{"compound": "intermetallic Ir2Pd", "space_group": "I4/mmm, No. 139", "system": "under biaxial strain of -0.8% in the (001) plane", "method": "SCAN", "computed band gap [eV]": 0.0}
{"compound": "SbSeS", "space_group": "C2/m, No. 12", "system": "under 1.5 GPa", "method": "HSE06", "computed band gap [eV]": 1.0}
{"compound": "BaSrTiHfO6", "space_group": "I-4", "system": "-1% biaxial strain in the (110) plane", "method": "HSE06", "computed band gap [eV]": 4.1}
{"compound": "2H-CuGaO2", "system": "+3% biaxial strain parallel to (0001), zero out-of-plane strain", "method": "PBEsol", "computed band gap [eV]": 0.7, "expt.": "unstrained CuGaO2 (delafossite): optical gap = 3.6 eV (direct absorption edge)"}
{"compound": "rutile SnO2", "space_group": "P4_2/mnm, No. 136", "method": "HSE06", "computed band gap [eV]": 2.3, "expt.": "band gap = 3.5 eV (approximate)"}
{"compound": "WMoS2Se2", "space_group": "Cm, No. 8", "system": "under uniaxial strain of +1.6% in the [010] direction, other dimensions fixed", "method": "HSE06@PBE", "computed band gap [eV]": 1.2, "expt.": "WMoS2Se2 (alloy, P63/mmc): optical gap = 1.74 eV (nanostructure, UV-Vis absorbance)"}
{"compound": "HfZrN2 (hafnium zirconium nitride)", "space_group": "P4/nmm, No. 129", "system": "-3.6% biaxial strain parallel to (110), zero out-of-plane strain", "method": "PBEsol", "computed band gap [eV]": 0.0}
{"compound": "Si2GeSn", "space_group": "Pmma, No. 51", "system": "+1.6% axial strain in the [100] direction", "method": "PBE", "computed band gap [eV]": 0.0}
{"compound": "zinc-blende SiGe", "method": "GW (G₀W₀@PBE)", "computed band gap [eV]": 1.0, "expt.": "Si0.5Ge0.5 (alloy, amorphous): optical gap = 1.43 eV (film, hydrogenated a-Si,Ge:H, about 50 at.% Ge, magnetron sputtered, Tauc plot)"}
{"compound": "Sn2FeNbO6 (tin iron niobium oxide)", "space_group": "Pmm2, No. 25", "system": "under uniaxial strain of +1.6% in the [010] direction, other dimensions fixed", "method": "rev-vdW-DF2", "remark": "doubtful: the gap is so narrow that the bands may be crossed or inverted", "computed band gap [eV]": 0.1}
{"compound": "AgCu5I6 (silver copper iodide)", "space_group": "Pm, No. 6", "method": "GFN1-xTB (tight binding)", "computed band gap [eV]": 2.6}
{"compound": "B2 RbI", "method": "HSE06@PBE", "computed band gap [eV]": 4.2, "expt.": "RbI (rocksalt, Fm-3m): band gap = 6.1 eV"}
{"compound": "Bi2As2SeTe5", "system": "sheet, on the lattice of Bi2Sb2SeTe5", "method": "PBEsol", "computed band gap [eV]": 0.4}
{"compound": "Sb2AsPO10", "space_group": "C2, No. 5", "method": "HSE06@PBE", "computed band gap [eV]": 3.8}
{"compound": "InGa2AlO6 (indium gallium aluminum oxide)", "space_group": "R3, No. 146", "method": "revPBE", "computed band gap [eV]": 2.5}
{"compound": "In2GaAlN4 (indium gallium aluminum nitride)", "space_group": "Cm, No. 8", "method": "GW (G₀W₀@PBE)", "computed band gap [eV]": 1.3}